Simulation summary

Crystal; Space group; System; Method; Remark; Result; experiment
HfTi3O8; Cm; +2.4% biaxial strain in the (010) plane, other dimensions held; PBEsol; doubtful; electron effective mass m* 2.50 m0; -
BaAl2HfO6; R32; -; AM05; -; calculated band gap Eg 3.05 eV; -
orthorhombic Ag₅NiSn₂; Pmm2, No. 25; +2% uniaxial strain parallel to [100]; PET-OMat-S (machine-learned potential); -; volume per atom 18.4 Å3/atom; -
hexagonal CaMgCuS₃; P6̄, No. 174; -; PBEsol; -; volume per atom 20.4 Å3/atom; -
tetragonal KLiTe; P4/nmm, No. 129; -2% (001) biaxial strain; PBEsol; -; volume per atom 28.5 Å3/atom; unstrained KLiTe (P4/nmm): volume 30.12 Å³/atom (diffraction)
orthorhombic Co₂IrSi₆; Immm, No. 71; -; r2SCAN; doubtful: it includes the strain energy of another functional's geometry; formation energy from the elements -0.44 eV per atom; -
alpha-W₂C; P3̄m1, No. 164; -; PW91; -; calculated band gap Eg 0.00 eV; W2C (orthorhombic, Pbcn): band gap 0 eV (metallic, no gap)
rhombohedral Au; R3̄m, No. 166; -; MACE-MPA-0 (machine-learned potential); -; volume per atom 18.1 Å3/atom; Au (Fm-3m): volume 16.88 Å³/atom (293 K, diffraction)
rhombohedral HfZrO₄; R3̄m, No. 166; -; vdW-DF-cx; -; E − E(I41/a) 23.50 meV per atom; -
monoclinic Fe₂PtPdNi₈; Pm, No. 6; -4.5% [001] uniaxial strain, lateral dimensions fixed; PBE; doubtful; strain energy 25.59 meV per atom; -
tetragonal LaNi₂Ge₂; I4/mmm, No. 139; -; PET-OMat-S (machine-learned potential); -; volume per atom 17.5 Å3/atom; -
monoclinic Cu₆SeS₅; Cm, No. 8; -; r2SCAN; -; volume per atom 17.2 Å3/atom; -
Ti₃S₄Se₂; -; 2D slab, lattice parameters set to Zr₃S₄Se₂ values; PBEsol; -; ionization energy 5.89 eV; -
monoclinic ScIn₂GaN₄; Cm, No. 8; -1% (001) biaxial strain; PBEsol; doubtful; directional harmonic mean hole mass ⟨1/mh*⟩⁻¹ 1.140 m0; -
tetragonal HfSi₅N₈; I4̄, No. 82; -; GFN1-xTB (tight binding); -; "polycrystalline shear modulus in the Voigt-Reuss-Hill approximation 66.26 GPa; Young's modulus E in the Hill approximation 178.0 GPa; single-crystal elastic constant C11 252.6 GPa; single-crystal elastic constant C12 170.4 GPa; single-crystal elastic constant C13 152.8 GPa"; -
GeWO5; I4mm; at 1.5 GPa; LAK; -; calculated minimum direct energy gap 2.915 eV; -